Calculated properties

According to HISS, BaOsF6 (R-3m, no. 166) has a calculated electronic band gap of 3.35 eV. At the r2SCAN level, the (100) surface plane of La2Sc2BiSb (I4mm, no. 107) (6.8-Å-thick slab) shows a calculated electronic band gap of 0.00 eV. According to LDA, Y3PtZn2 (P-3m1, no. 164) has a calculated electronic band gap of 0.00 eV. At the PBEsol level, the (110) surface plane of LiNi2Si (Fm-3m, no. 225) (5.8-Å-thick slab) shows a calculated electronic band gap of 0.00 eV. At the LDA level, the (110) surface plane of Ti2MoNi (P4/mmm, no. 123) (8.7-Å-thick slab) shows a calculated electronic band gap of 0.00 eV. According to HSE06, CaO3 (Aea2, no. 41) has a calculated electronic band gap of 4.77 eV. According to PBEsol, B-V2O5 (C2/c, no. 15) has a calculated electronic band gap of 1.30 eV. Experiment gives V2O5 (phase not stated) an optical gap of 2.2 eV (undoped). At the PBEsol level, the (100) surface plane of BaPd2P4 (I4/mmm, no. 139) (6.8-Å-thick slab) shows a calculated electronic band gap of 0.00 eV. At the evGW0@r²SCAN level, CaSnSeO6 (P312, no. 149) shows a calculated electronic band gap of 5.05 eV. According to r2SCAN, the (100) surface plane of TaP (I4_1md, no. 109) (5.0-Å-thick slab) has a calculated electronic band gap of 0.00 eV. In experiments on bulk TaP (I41md), the band gap is 0 eV (metallic, no gap). According to LDA, Sc2SiSe (Cmcm, no. 63) has a calculated electronic band gap of 0.00 eV. At the HSE06 level, the (10-10) surface plane of Fe6SiGe2 (P-62m, no. 189) (11.2-Å-thick slab) shows a calculated electronic band gap of 0.00 eV. According to HSE06, the (10-10) surface of NbMoCo4 (P-3m1) (8.1 Å film) has a calculated electronic band gap of 0.00 eV. At the HSE06 level, a slab cut parallel to the (0001) plane of Ta2WCo9 (t_film ≈ 12 Å, surface ∥ parent {111}_cubic, outermost Co → Ir) shows a calculated electronic band gap of 0.00 eV. According to HISS, a sheet of Sn3Ge2S5Se5 (Cm) (2 layers) has a calculated electronic band gap of 1.13 eV. At the HSE12 level, an atomically thin sheet of Hf3S5Te (P31m, no. 157) (4-layer-thick film) shows a calculated electronic band gap of 1.70 eV. At the LC-ωPBE level, HfTiZr2S8 (C2, no. 5) shows a calculated electronic band gap of 6.25 eV. At the HISS level, the (10-10) surface plane of Ti6CuTe2 (P-62m, no. 189) (6.1-Å-thick slab) shows a calculated electronic band gap of 0.00 eV. At the evGW0@r²SCAN level, NaTaO3 (R3c, no. 161) shows a calculated electronic band gap of 4.74 eV. Experimentally, NaTaO3 (perovskite, Pnma) has a band gap of 4.0 eV (powder, solid-state synthesis at 850 °C). According to HSE06, the (010) surface plane of SrCaZnP2 (Cmc2_1, no. 36) (8.0-Å-thick slab) has a calculated electronic band gap of 1.12 eV. At the HISS level, the (001) surface plane of ZrPdSb (Pnma, no. 62) (4.0-Å-thick slab) shows a calculated electronic band gap of 0.00 eV. According to PBEsol, Th4PNAs2O2 (Pm, no. 6) has a calculated electronic band gap of 0.60 eV. According to HSE06, a (100) film of FeIrB (about 8 Å thick (on the ordered crystal's own axes), with Mn for the outermost Fe) has a calculated electronic band gap of 0.00 eV. According to r2SCAN, the (100) surface plane of Ti3MoC4 (I4/mmm, no. 139) (6.4-Å-thick slab) has a calculated electronic band gap of 0.00 eV.